Simulation summary

| formula | space group | system | measured | functional | remark | result |
|---|---|---|---|---|---|---|
| anatase (TiO2) | - | - | band gap = 3.2 eV (anatase) | PBEsol+U | - | computed widest gap near the Fermi level 2.388 eV; computed gap between filled and empty levels 2.388 eV |
| monoclinic Zn7S5Te2 | Cm | - | - | PBEsol+U | - | computed widest gap near the Fermi level 1.083 eV; computed gap between filled and empty levels 1.083 eV |
| orthorhombic ordered In0.4Al0.6As0.6Sb0.4 | Imm2 | Sb-site Te (TeSb) (next to 4 Al), 1 of 10 replaced | - | BEEF-vdW | - | computed widest gap near the Fermi level 0.324 eV; computed gap between filled and empty levels 0.000 eV |
| chalcopyrite MgSiP2 | - | - | band gap = 2.2 eV | GW (G0W0@r2SCAN) | - | computed widest gap near the Fermi level 1.972 eV; computed gap between filled and empty levels 1.972 eV |
| monoclinic ordered Mg0.5Cd0.5S0.5Se0.5 | Cm | neutral O interstitial (O_i), 36 atoms/cell | - | r2SCANh | - | computed widest gap near the Fermi level 2.754 eV; computed gap between filled and empty levels 2.754 eV |
| monoclinic ordered Sc0.2In0.4Al0.4N | Cm | - | - | MN15-L | - | computed widest gap near the Fermi level 2.462 eV; computed gap between filled and empty levels 2.462 eV |
| orthorhombic HfSnS3Se | Imm2 | S-site P (PS) (site 1 of 3), 1 of 12 replaced | - | HSE06 | - | computed widest gap near the Fermi level 0.254 eV; computed gap between filled and empty levels 0.000 eV |
| Mg2Zn6S2Te5I | Cm | middle pair | - | HSE06 | doubtful | computed widest gap near the Fermi level 1.778 eV |
| orthorhombic Mg5ZnO6 | Pmmm | O-site N (NO) (site 3 of 4), 1 of 24 replaced | - | AK13 | - | computed widest gap near the Fermi level 3.474 eV; computed gap between filled and empty levels 0.960 eV |
| orthorhombic SiO2 | Pnnm | Si-site Ge (GeSi), 1 of 16 replaced | undoped SiO2 (amorphous, fused silica): band gap = 9.0 eV (298 K) | HSE06 | - | computed widest gap near the Fermi level 7.201 eV; computed gap between filled and empty levels 7.201 eV |
| triclinic ordered Sn0.4375Si0.0625Ge0.5 | P1 | - | - | CAM-B3LYP | - | computed widest gap near the Fermi level 1.550 eV; computed gap between filled and empty levels 1.550 eV |
| monoclinic Li3RuO4 | P2/c | neutral Li vacancy (VLi) (site 2 of 3), 32 atoms/cell | - | GW (G0W0@r2SCAN) | - | computed widest gap near the Fermi level 1.246 eV; computed gap between filled and empty levels 1.246 eV |